DFT results

compound, symmetry, system, method, remark, result, observed
ordered ZrNCl0.5Br0.5, "R3m, No. 160", "sheet, 2L", hybrid DFT (HSE06), doubtful, ionisation energy 7.2 eV, -
Al2Cu, Immm, -, EAM (force field), doubtful: it relaxed to a cell whose proportions differ from the given one's by over 8%, volume 14 Å3/atom, Al2Cu (I4/mcm): volume = 14.96 Å³/atom (diffraction)
Hg3S2Te (11-20), "P3m1, No. 156", d_slab = 8.5 Å, hybrid DFT (HSE06), -, EA 4.2 eV, -
TiP-type HfP, -, "neutral phosphorus antisite on the hafnium site, 32-atom simulation cell", DFT (PBEsol), -, electronic DOS in a window of about ±0.4 eV centered on the Fermi energy 0.279 states/eV per atom, -
TiOHCl, Pmm2, "Te substituting for Cl, 25% Te", DFT (PBEsol), -, electronic DOS in a window of about ±0.4 eV centered on the Fermi energy 0.461 states/eV per atom; spin polarization near the Fermi level 20.62 %; net spin magnetic moment per cell 4.438 Bohr magnetons; largest single-site spin moment (m_max) 0.952 Bohr magnetons, -
MgHg2Te3 (100), "I-4m2, No. 119", d_slab = 9.2 Å, PBE+D3(BJ), -, ionisation energy 5.2 eV, -
Sn3SiGeC3, "P3m1, No. 156", -, PET-OMat-S (machine-learned potential), -, E_f 0.4 eV atom⁻¹, -
ScIn2AlO6, "Cm, No. 8", -, DFT-LDA, doubtful, reciprocal of the direction-averaged inverse hole effective mass 3.178 m₀, -
ZnSnSb2, I-42d, "(110) surface, 6.7 Å film", optB88-vdW, -, electron work function 4.7 eV, -
FePtNi2 (110), "Pmmm, No. 47", d_slab = 8.3 Å, DFT-LDA, -, magnetic moment 1.1 μ_B/atom, -
GeSb2STe3, R3m, -, AM05, doubtful: it includes the strain energy of another functional's geometry, E_f -0.1 eV atom⁻¹, -
Pt2GeSi, Pmma, "(100) surface, 7.5 Å film", DFT (PBEsol), -, electronic DOS in a window of about ±0.2 eV centered on the Fermi energy 0.282 states/eV per atom, -